According to DFT-PBEsol, HfS [P63/mmc] has a volume of 16 Å³/atom.

According to DFT (LDA), MoP2 [No. 12] (under 6 GPa) has a volume of 14 Å³/atom.

According to HSE06+D3(BJ), AgAs2F12 [No. 2] has a volume of 14 Å³/atom.

According to DFT-HSE06, SrPdGe3 [No. 107] has a volume of 21 Å³/atom.

At the DFT-PBEsol level, GaAlNAs [No. 156] (under 9 GPa) shows a volume of 15 Å³/atom.

At the DFT (LDA) level, Sn3InO [No. 221] shows a volume of 22 Å³/atom.

According to PET-OMat-S (machine-learned potential), In2PdNi [No. 123] has a volume of 17 Å³/atom.

According to DFT-r2SCAN, SrMgGe [Pnma] has a volume of 26 Å³/atom.

At the DFT-HSE06 level, MgPt2In [No. 123] shows a volume of 16 Å³/atom.

At the PET-OMat-S (machine-learned potential) level, Ti4Ru3Cu [No. 47] shows a volume of 15 Å³/atom.

At the DFT-HSE06 level, AuCrS2 [No. 166] (+1% (10-10) biaxial strain) shows a volume of 20 Å³/atom. Experiment gives unstrained AuCrS2 (R3m) a volume of 18.78 Å³/atom (diffraction).

At the PET-OMAD-S (machine-learned potential) level, Hf3TaCN3 [Pm-3m] shows a volume of 11 Å³/atom.

At the DFT-r2SCAN level, Ga2Al2P3Sb [No. 156] shows a volume of 22 Å³/atom.

At the DFT-PBEsol level, CdO [I4/m] shows a volume of 19 Å³/atom. Experiment gives CdO (Fm-3m) a volume of 12.94 Å³/atom (diffraction).

According to MACE-MPA-0 (machine-learned potential), LiBa4AgC2O10 [I-42m] has a volume of 15 Å³/atom.

At the LAK level, IrGe2 [P6/mmm] shows a volume of 17 Å³/atom.